Task: estimate the DFT-r2SCAN result for a (010)-oriented Cs₂Zn₂STe₂ surface (C2/m, monoclinic) (11.0 Å film).
Answer: computed direct band gap 2.467 eV

Task: estimate the HSE06+D3(BJ) result for P on the S site (site 1 of 4) in AuAsS₄ (P1̄, triclinic) (1 in 24).
Answer: computed largest energy gap near the Fermi level 0.782 eV and computed occupied-unoccupied gap 0.000 eV

Q: What does DFT-r2SCAN give for Fe₆AlIn₃Si₆ (P1, triclinic) (remark: doubtful: the gap is so narrow that the bands may be inverted)?
A: The me* is 2.34 m_0.

Task: estimate the DFT-r2SCAN result for a (101)-oriented Sr₂Ag surface (I4/mcm, tetragonal) (13.2 Å film).
Answer: surface energy 0.4 J m-2

Q: What does DFT (LDA) give for MnIr₃ (Pm3̄m, cubic)?
A: The net spin moment is 0.4 μB per atom.

Task: estimate the DFT-PBEsol result for Te on the Sb site in In₄N₂PSb (Amm2, orthorhombic) (1 in 4).
Answer: electronic density of states near the Fermi level (within about 0.4 eV) 0.214 states/eV per atom

Task: estimate the HSE03 result for a (100)-oriented CdZn₄O₅ surface (I4̄, tetragonal) (11.0 Å film).
Answer: ionisation energy 6.6 eV

Task: estimate the DFT-r2SCAN result for the (110) surface of HfTiCu (I4mm) (8.6 Å film).
Answer: surface energy 2.1 J m-2

Task: estimate the DFT-HSE06 result for YSc₃Al₄N₈ (Cm, monoclinic).
Answer: a-axis lattice constant 9.729 Å, unit-cell parameter b 4.460 Å, lattice parameter c 8.467 Å and conventional unit cell angle β 115.8 degrees

Q: What does DFT-HSE06 give for a neutral Sn vacancy (site 3 of 3) in AuCu6Sn5 (P-6m2) (36-atom cell, from the pure elements) (remark: doubtful: it includes the strain energy of another functional's geometry)?
A: The E_f is 1.1 eV.

Q: What does DFT-PBEsol give for SrCaTa₂N₂O₄ (Pm, monoclinic)?
A: The volume is 13 Å3/atom.

Q: What does optB86b-vdW give for MoRh₄ (I4/m, tetragonal) (remark: doubtful: it includes the strain energy of another functional's geometry)?
A: The formation enthalpy is -0.1 eV per atom.

Q: What does DFT-HSE06 give for a (101̄0)-oriented La₃CoAl₃Sn₂ surface (P6̄2m, hexagonal) (19.2 Å film) (remark: doubtful: it includes the strain energy of another functional's geometry)?
A: The surface energy is 0.9 J m-2.

Task: estimate the DFT-HSE06 result for a (001)-oriented Ti₂ZnO surface (Cmcm, orthorhombic) (6.2 Å film) (remark: doubtful: it includes the strain energy of another functional's geometry).
Answer: surface energy 1.4 J m-2

Task: estimate the DFT-r2SCAN result for Al on the Rh site in NbRh₃ (Pm3̄m, cubic) (16.7% Al).
Answer: electronic density of states near the Fermi level (within about 0.4 eV) 0.610 states/eV per atom

Experiment gives CuSbS2 (Pnma) a formation enthalpy of -126.9 kJ/mol, or -0.3288 eV/atom (powder, 298 K, EMF with a Cu+ solid electrolyte).
Q: What does PET-MAD-S 1.6 (machine-learned potential) give for chalcostibite CuSbS₂?
A: The formation enthalpy is -0.3 eV per atom.